Computed values

[GFN1-xTB (tight binding)] Ga5AlPAs5 (P3m1, trigonal): average volume per atom = 23 Å³/atom
[PBE] ordered Mg0.75Zn0.25O (Cmmm, orthorhombic): average volume per atom = 10 Å³/atom
[PET-OMAD-S (machine-learned potential)] Pb3Sn3STe5 (Pmmm): average volume per atom = 31 Å³/atom
[SevenNet-l3i5 (machine-learned potential)] RuSi2 (Fm-3m, cubic): average volume per atom = 15 Å³/atom
[PET-OMat-S (machine-learned potential)] hcp metallic silver (P63/mmc, hexagonal), biaxial ε_∥ = +3%, (0001) plane: average volume per atom = 18 Å³/atom; vs experiment: unstrained Ag (P63/mmc): volume = 17.81 Å³/atom (diffraction)
[PBE] ordered In0.75Ga0.25N (R3m, rhombohedral): average volume per atom = 15 Å³/atom
[PET-OMAD-S+D3(BJ) (machine-learned potential)] ordered Sc0.8Al0.1In0.1N (R-3m, rhombohedral): average volume per atom = 11 Å³/atom
[PBE] K2NaAlF6 (Fm-3m), +1.5% biaxial strain in the (111) plane: average volume per atom = 14 Å³/atom; vs experiment: unstrained K2NaAlF6 (Fm-3m): volume = 13.36 Å³/atom (diffraction)
[PET-OMAD-S (machine-learned potential)] In3PAs2 (P3m1, trigonal): average volume per atom = 27 Å³/atom
[EAM (force field)] CoCuAl (Imma, orthorhombic), at 12 GPa: average volume per atom = 13 Å³/atom
[PBE] Al6C3As2 (R-3m): average volume per atom = 15 Å³/atom
[EAM (force field)] FeCo3 (Pmm2): average volume per atom = 11 Å³/atom
[LDA] zinc-blende InAs (F-43m), -1.5% uniaxial strain along [111]: average volume per atom = 27 Å³/atom; vs experiment: unstrained InAs (F-43m): volume = 27.79 Å³/atom (diffraction)
[PBE] Cd7S2Se5 (R-3m): average volume per atom = 23 Å³/atom
[PET-OMAD-S (machine-learned potential)] hafnium dioxide (HfO2) (Pnma, orthorhombic): average volume per atom = 20 Å³/atom; vs experiment: HfO2 (P21/c): volume = 11.53 Å³/atom (diffraction)
[LDA] zirconium chloride (ZrCl4) (P2/c, monoclinic), biaxial ε_∥ = -0.75%, (010) plane: average volume per atom = 25 Å³/atom; vs experiment: unstrained ZrCl4 (P2/c): volume = 27.82 Å³/atom (diffraction)
[PET-OMat-S (machine-learned potential)] AuMnC2O6 (R-3, rhombohedral): average volume per atom = 11 Å³/atom
[LDA] Sn4C3Ge (R3m, rhombohedral), biaxial ε_∥ = +2.4%, (0001) plane: average volume per atom = 18 Å³/atom
[MACE-MPA-0 (machine-learned potential)] SnSSe (Pc): average volume per atom = 31 Å³/atom
[LDA] ordered Ge0.125Si0.875 (Amm2, orthorhombic), at 4.5 GPa: average volume per atom = 19 Å³/atom
[PBEsol] Ag2InN2I (I-4m2, tetragonal): average volume per atom = 17 Å³/atom
[CHGNet 0.3.0 (machine-learned potential)] TiIrO4 (I-4m2, tetragonal), +1% strain applied along the [110] axis: average volume per atom = 12 Å³/atom
[PBEsol] Zr6AlSb (C2/m): average volume per atom = 21 Å³/atom
[LDA] lanthanum(III) oxide (La2O3) (P-3m1, trigonal), biaxial ε_∥ = -2.4%, (10-10) plane: average volume per atom = 15 Å³/atom; vs experiment: unstrained La2O3 (Ia-3): volume = 18.62 Å³/atom (diffraction)